First-principles data

compound & space group & system & functional & remark & result & experiment \\
\hline
AlMo4W & #12 & - & HSE06 & - & average volume per atom 15.3 A^3/atom & - \\
ScGaAl2O6 & P-3m1 & - & GW (G0W0@PBE) & - & theoretical VBM–CBM gap 5.43 eV & - \\
CuNiPdSi3Y3 & #174 & biaxially strained by -2.4% in the (0001) plane & r2SCAN & - & a-axis lattice constant 6.770 angstrom; unit-cell parameter c 3.901 angstrom; D_calc 6.215 g/cm³; average nearest-neighbor distance 2.627 angstrom; minimum first-shell distance around Pd 2.678 angstrom; maximum distance from Pd to its first-shell neighbors 2.841 angstrom & - \\
TaTe2 & R3m & at 6 GPa & HSE06+D3(BJ) & - & DOS near E_F (about ±0.2 eV) 0.613 states/eV per atom; avg. Fermi velocity v_F 3.861 10⁵ m/s; G_H 58.37 GPa; isotropic Young's modulus in the Voigt–Reuss–Hill (VRH) scheme 144.5 GPa; C11 175.4 GPa; C12 59.37 GPa & - \\
C4H7BrClNS2 & #9 & - & HSE06 & doubtful & m_e* 6.45 mₑ & - \\
Ge2NbTa2Zr & #99 & - & PBEsol & - & DOS near E_F (about ±0.2 eV) 0.437 states/eV per atom & - \\
CuPt7 & #225 & under 2.5 GPa pressure & GFN1-xTB (tight binding) & - & average volume per atom 16.6 A^3/atom & CuPt7 (Fm-3m) at ambient pressure: volume 14.77 Å³/atom (diffraction) \\
EuNiSnGe2 & I4mm & - & r2SCAN & - & DOS near E_F (about ±0.2 eV) 0.503 states/eV per atom; spin polarisation in the vicinity of the Fermi level 36.85 %; maximum atom-resolved spin moment 6.481 Bohr magnetons & - \\
Ba5Hf4O13 & #139 & uniaxial [001] strain of +1% & r2SCAN & - & direction-averaged hole mass m_h (harmonic mean) 1.618 mₑ; ΔE vs. the undeformed cell 1.008 meV atom⁻¹; uniaxial stress σ (positive in tension) 2.273 GPa & - \\
Ta4AuC2As & P-6m2 & -1.6% biaxial strain in the (0001) plane & r2SCAN & doubtful: the average over energy may be far from the value at the Fermi level itself, and can even change the other way & DOS near E_F (about ±0.2 eV) 0.395 states/eV per atom & - \\
CaCdC2O6 & R-3 & - & PBEsol & - & m_e* 0.85 mₑ & - \\
Fe3Pd3Pt2 & #166 & - & PBEsol & not the ground state; without LO-TO splitting & highest optical phonon frequency at Γ 253 cm-1 & - \\
LaO8Ta2Y & #3 & - & SevenNet-0 (machine-learned potential) & - & E_form -3.29 eV atom⁻¹ & - \\
Br2Pb3S2 & #12 & - & MS1 & - & theoretical direct gap E_g,dir 1.692 eV & - \\
MnNdOTe2 & #12 & - & PET-OMat-S (machine-learned potential) & - & average volume per atom 23.0 A^3/atom & - \\
Cs2InCl5 & P4/mmm & - & PET-OMat-S (machine-learned potential) & - & average volume per atom 38.2 A^3/atom & - \\
GeMg2Te4 & #121 & - & r2SCAN & - & direction-averaged hole mass m_h (harmonic mean) 0.548 mₑ; G_H 10.14 GPa; isotropic Young's modulus in the Voigt–Reuss–Hill (VRH) scheme 26.70 GPa; C11 36.68 GPa; C12 13.89 GPa & - \\
AgCu4Pt3 & #10 & - & TASK & - & DOS near E_F (about ±0.2 eV) 0.351 states/eV per atom & - \\
A-type yttrium sesquioxide & - & - & SevenNet-0 (machine-learned potential) & - & C44 64.96 GPa; polycrystalline Poisson's ratio ν (Hill average) 0.379; longitudinal acoustic velocity (polycrystalline average) 5.954 km/s; v_t (polycrystal) 2.633 km/s; Debye temperature Θ_D from the average sound velocity 367.8 K & Y2O3 (Ia-3): Poisson's ratio 0.295 (293 K), longitudinal speed of sound 6.876 km/s (polycrystal, 99.99% dense, ultrasonic pulse-echo); Y2O3 (cubic, Ia-3): transverse speed of sound 3.609 km/s (polycrystal, 298 K, resonance), Debye temperature 465 K (single crystal) \\
CaGe2O7Ti & #5 & biaxially strained by +1% in the (001) plane & MACE-MPA-0 (machine-learned potential) & - & ΔE vs. the undeformed cell 1.368 meV atom⁻¹; mean in-plane normal stress in the tension-positive convention 1.709 GPa & - \\
MnNb2Pt9 & #123 & - & OFR2 & - & DOS near E_F (about ±0.4 eV) 0.552 states/eV per atom; spin polarisation in the vicinity of the Fermi level 1.17 %; maximum atom-resolved spin moment 4.107 Bohr magnetons & - \\
Al5Co2 & #166 & ↑↓↑↓ spin stacking of (11-20) planes & mTASK & - & magnetization M 0.00 Bohr magnetons per atom & - \\
AuCoTi4 & #123 & - & PBEsol+SOC & - & magnetization M 0.06 Bohr magnetons per atom & - \\
Sc4Se3Sn & #65 & biaxially strained by -0.75% in the (010) plane & CHGNet 0.3.0 (machine-learned potential) & - & ΔE vs. the undeformed cell 0.964 meV atom⁻¹; mean in-plane normal stress in the tension-positive convention -0.969 GPa & - \\
F6FeNb & #225 & - & PBEsol & - & average volume per atom 15.9 A^3/atom & F6FeNb (R-3): volume 14.92 Å³/atom (diffraction) \\
Ba4Cu4TeSSe4 & P-1 & - & PBEsol0 & - & theoretical direct gap E_g,dir 2.384 eV & - \\
Rh3Cu2Ag2 & I4mm & - & r2SCAN & - & DOS near E_F (about ±0.4 eV) 0.847 states/eV per atom; spin polarisation in the vicinity of the Fermi level -16.66 %; maximum atom-resolved spin moment 0.646 Bohr magnetons; E − E(Cmcm ordering) -22.98 meV atom⁻¹ & - \\
MnPt9Ta2 & #123 & - & AM05 & - & DOS near E_F (about ±0.4 eV) 0.415 states/eV per atom; spin polarisation in the vicinity of the Fermi level -2.37 %; maximum atom-resolved spin moment 4.046 Bohr magnetons & - \\
Cd3MgS3Se2Zn & #8 & ordering with Cm symmetry, 37% of pairs unlike & HSE06 & - & theoretical VBM–CBM gap 2.24 eV & - \\
magnesium metasilicate ilmenite & - & biaxially strained by -3% in the (11-20) plane & PET-OMAD-S+D3(BJ) (machine-learned potential) & - & ΔE vs. the undeformed cell 21.89 meV atom⁻¹; mean in-plane normal stress in the tension-positive convention -14.14 GPa & - \\
CHf2N & #12 & under 4.5 GPa pressure & N12 & - & DOS near E_F (about ±0.2 eV) 0.218 states/eV per atom & - \\
MoRu2Si3Zr3 & #38 & - & SCAN & doubtful: the average over energy may be far from the value at the Fermi level itself, and can even change the other way & DOS near E_F (about ±0.2 eV) 0.318 states/eV per atom & - \\